Simulation summary

r2SCAN gives PdCa$_3$P$_2$ [No. 62] a theoretical band gap of 0.37 eV.

HSE06 gives Li$_2$GeS$_3$ [No. 36] a theoretical band gap of 3.51 eV.

HSE06 predicts that argyrodite-type TaAg$_7$S$_6$ [No. 7] has a theoretical band gap of 1.69 eV.

HSE06 gives CdCaBaSe$_3$ [No. 63] a theoretical band gap of 2.72 eV.

HSE06 with spin-orbit coupling predicts that stannite SnZnCu$_2$S$_4$ has a theoretical band gap of 1.15 eV.

HSE06 predicts that Hg$_2$Mg$_2$Te$_3$Se [No. 5] has a theoretical band gap of 1.54 eV.

r²SCANh predicts that Bi23Ge2SbO40 [P1] has a theoretical band gap of 3.53 eV.

HSE06+D3 predicts that Hg2CdTe2Se [Cmc21] has a theoretical band gap of 0.56 eV.

r²SCANh gives Al24Ga7TlN32 [Cm, no. 8] a theoretical band gap of 4.27 eV.

HSE06 predicts that BeGeN2 [Pna21] has a theoretical band gap of 5.10 eV. When BeGeN2 (Pmc21) is measured, the band gap is 4.9 eV (powder, diffuse reflectance).

HSE06 gives FeSbTe [No. 14] a theoretical band gap of 0.00 eV.

G0W0 with spin-orbit coupling gives CdMgSi$_2$P$_4$ [No. 82] a theoretical band gap of 2.30 eV.

HSE06 gives AlHg$_2$CuSe$_4$ [No. 121] a theoretical band gap of 0.87 eV.

HSE06 gives CdCu$_2$SiTeSe$_3$ [No. 8] a theoretical band gap of 1.38 eV.

r2SCAN gives Be35PdSe36 [Cm] a theoretical band gap of 0.51 eV.

DD-RSH-CAM with spin-orbit coupling gives TaTl$_3$Se$_4$ [No. 217] a theoretical band gap of 2.71 eV.